| Formula | Theory | Maximum local magnetic moment [μ_B] | Saturation magnetic polarisation Js [T] | lab value |
|---|---|---|---|---|
| double perovskite Ba2NiMoO6 | HSE | 1.74 | 0.00 | ordered moment = 2.04 μB (for Ni, neutron powder diffraction) |